NbIrNi4 (space group F-43m)
functional: MS-B86bl
electronic density of states near the Fermi level (within about 0.4 eV): 1.038 states/eV per atom

HgCu2SbSe4 (space group I-42m)
functional: HSE06 hybrid DFT
remark: doubtful: the average over energy may be far from the value at the Fermi level itself, and can even change the other way
electronic density of states near the Fermi level (within about 0.4 eV): 0.275 states/eV per atom

CoNi (space group P4/nmm), superlattice with 2/2 periodicity
functional: DFT-LDA
electronic density of states near the Fermi level (within about 0.4 eV): 1.278 states/eV per atom
spin polarization P close to the Fermi level: -43.57 %
largest atomic spin magnetic moment: 1.516 μ_B
expt.: CoNi (alloy, Fm-3m): ordered moment 1.8 μB (for Co, neutron diffuse scattering)

Hf3Ti3Te4Se2 (space group R32), superlattice with 1/1 periodicity
functional: WC
electronic density of states near the Fermi level (within about 0.4 eV): 0.353 states/eV per atom

Y3PAs2 (space group I4/mmm)
functional: MN12-SX
electronic density of states near the Fermi level (within about 0.4 eV): 0.044 states/eV per atom

RuInSn (space group P4/nbm), superlattice with 2/2 periodicity
functional: DFT (PBEsol)
electronic density of states near the Fermi level (within about 0.4 eV): 0.579 states/eV per atom

Mo2FeCoIr4 (space group Pmmm), 1 + 1 superlattice
functional: rVV10
electronic density of states near the Fermi level (within about 0.4 eV): 0.884 states/eV per atom

NbPtSi (space group Pnma)
functional: BEEF-vdW
electronic density of states near the Fermi level (within about 0.4 eV): 0.572 states/eV per atom

ordered Mg0.5Zn1.5CoSn (space group P3m1)
functional: vdW-DF2
electronic density of states near the Fermi level (within about 0.4 eV): 0.487 states/eV per atom

ordered Ta0.5Nb0.5PtSe3Te (space group P3m1), superlattice with 1/1 periodicity
functional: HISS
electronic density of states near the Fermi level (within about 0.4 eV): 0.271 states/eV per atom

TiWMoCo (space group Imm2)
functional: r2SCAN meta-GGA
electronic density of states near the Fermi level (within about 0.4 eV): 0.754 states/eV per atom
spin polarization P close to the Fermi level: 22.06 %
largest atomic spin magnetic moment: 1.626 μ_B

Mg2TiVIr2Zn2 (space group P-4m2), superlattice with 1/1 periodicity
functional: SG4
electronic density of states near the Fermi level (within about 0.4 eV): 0.603 states/eV per atom